Calculated properties

When Na5H4F in R-3m (+1% biaxial strain in the (0001) plane) is calculated with DD-r²SCANH, the calculated band gap is 6.47 eV.
We ran DFT (r2SCAN) on Sr2RuFeO6 in C2/m (remark: doubtful: it includes the strain energy of another functional's geometry) and found that its formation energy is -2.21 eV per atom.
We ran rSCAN on hexagonal MnAs in #194 and found that its density of states within about 0.2 eV of the Fermi level is 0.489 states/eV per atom, its mean Fermi velocity is 4.679 10⁵ m/s, its spin polarisation near the Fermi level is -3.31 % and its largest spin moment on one atom is 3.219 μB. Measurements on it find an ordered moment of 3.3 μB (for Mn, 4 K, neutron diffraction).
When tetragonal CO2 in #136 is calculated with PBEsol+D3(BJ), the calculated smallest direct gap is 6.916 eV.
We ran PET-OMat-S (machine-learned potential) on Heusler AlFeNi2 and found that its volume is 11.8 Å³ per atom.
We ran DFT (r2SCAN) on layered perovskite MnK2F4 and found that its density is 3.035 g/cm³, its mean distance to the nearest neighbour is 2.229 Å, its lattice constant a is 4.164 Å, its lattice constant c is 13.20 Å and its mean distance from the K site to its 9 nearest neighbours is 2.856 Å. In the lab, MnK2F4 (I4/mmm) shows a density of 3 g/cm³ (K2NiF4 type, pycnometry) and a = 4.166, c = 13.217 Å (K2NiF4 type, tetragonal, single crystal, 298 K, X-ray diffraction).
We ran DFT (PBEsol) on an atomically thin sheet of ordered SnSe0.75Te0.25 (remark: doubtful) and found that its electron effective mass is 0.08 electron masses.
We ran DFT (PBEsol) on orthorhombic FeMnYSi2 in #22 (at p = 6 GPa) and found that its volume is 14.3 Å³ per atom.
When orthorhombic Pd3Ir3ScY5 in #44 is calculated with MACE-MPA-0 (machine-learned potential), the formation energy is -0.88 eV per atom.
When trigonal Sn2VHfS8 in #156 is calculated with rev-vdW-DF2, the magnetic moment is 0.08 μB per atom.
We ran DFT (r2SCAN) on YLu2NbO7 in Cmcm and found that its density is 7.653 g/cm³, its mean distance to the nearest neighbour is 2.070 Å, its lattice constant a is 10.40 Å, its lattice constant b is 7.259 Å, its lattice constant c is 7.399 Å and its mean distance from the Y site to its 8 nearest neighbours is 2.476 Å.
When tetragonal TiCa2O4 in #139 is calculated with DFT (PBEsol) (remark: doubtful), the electron effective mass is 0.57 electron masses.
When Ag2Te3 in Fdd2 (+3.6% shear strain between [001] and [100]) is calculated with DFT (r2SCAN) (remark: doubtful: the gap is so narrow that the bands may be crossed or inverted), the calculated band gap is 0.08 eV.
When C49 ZrSi2 (+2.25% [100] uniaxial strain, lateral dimensions fixed) is calculated with MVS, the reflectance at 589 nm is 52.25 %, the refractive index at 589 nm is 4.015, the extinction coefficient at 589 nm is 2.913, the refractive index at 193 nm is 1.913 and the extinction coefficient at 193 nm is 2.843. When unstrained ZrSi2 (Cmcm) is measured, the refractive index is 3.544.
We ran HISS on BaAg2 in Cmmm and found that its transverse speed of sound in a polycrystal is 1.491 km/s and its elastic Debye temperature is 157.9 K.
When orthorhombic CoRuMo in #38 ((001) biaxial strain, ε = +0.5%) is calculated with DFT (r2SCAN), the longest distance from Mo to its first shell of neighbours is 2.868 Å and the strain normal to the (001) plane is -0.392 %.
When monoclinic C5H3Cl2HgI2Bi in #15 is calculated with rVV10, the volume is 21.6 Å³ per atom.
We ran DFT (r2SCAN) on monoclinic Nb2CdO6 in #12 (remark: doubtful: two programs disagree under PBEsol) and found that its shortest distance from Cd to its first shell of neighbours is 2.246 Å.
When tetragonal CuAgTa in #129 is calculated with DFT (r2SCAN), the formation energy is 0.08 eV per atom.
When HfPdAg in I4mm is calculated with MACE-MPA-0 (machine-learned potential), the shear modulus (Hill average) is 51.07 GPa, the Young's modulus (Hill average) is 137.5 GPa, the elastic constant C11 is 175.0 GPa, the elastic constant C12 is 144.2 GPa, the elastic constant C13 is 109.7 GPa and the elastic constant C33 is 277.2 GPa.
We ran r²SCAN-L on monoclinic Mg4Hg3CdS2Se6 in #8 and found that its calculated smallest direct gap is 0.595 eV.
When HfTi5C4 in P3m1 is calculated with DFT (PBEsol), the volume is 12.5 Å³ per atom.
We ran DFT (r2SCAN) on ScIrAl in P-62m and found that its volume is 17.1 Å³ per atom.
When tetragonal O in #139 (at p = 6 GPa) is calculated with HSE12, the calculated band gap is 0.00 eV.
When rhombohedral In2ScKBr6 in #146 (at p = 1.5 GPa) is calculated with AM05, the calculated band gap is 2.34 eV.
We ran DFT (r2SCAN) on tetragonal CuAuPd6 in #123 (+2.4% strain applied along the [001] axis) and found that its mean transverse strain is -0.940 %.
We ran DFT (PBEsol) on tetragonal AlGaZnS4 in #82 and found that its hole mass (harmonic mean over directions) is 0.497 m_e.
When hcp Ar is calculated with GW (G0W0 from r²SCAN), the calculated band gap is 13.61 eV. In experiments on Ar (Fm-3m), the band gap is 14.2 eV (exciton series limit in absorption and reflection).
We ran r²SCAN+D3(BJ) on orthorhombic GeCl2F2 in #43 and found that its density is 2.594 g/cm³, its mean distance to the nearest neighbour is 1.865 Å, its lattice constant b is 14.60 Å, its lattice constant c is 6.221 Å and its mean distance from the Ge site to its 2 nearest neighbours is 1.718 Å.
When orthorhombic Sc3Ca5 in #65 is calculated with DFT (PBEsol), the lowest optical phonon at the zone centre (negative if imaginary) is 15.40 cm⁻¹.
We ran hybrid DFT (HSE06) on monoclinic NaSbO2 in #15 (remark: doubtful: it relaxed to a cell whose proportions differ from the given one's by over 8%) and found that its volume is 16.0 Å³ per atom.
When gamma-In4Cu9 (at p = 7.5 GPa) is calculated with PET-OMAD-S (machine-learned potential) (remark: without LO-TO splitting), the highest zone-center phonon is 258 cm⁻¹.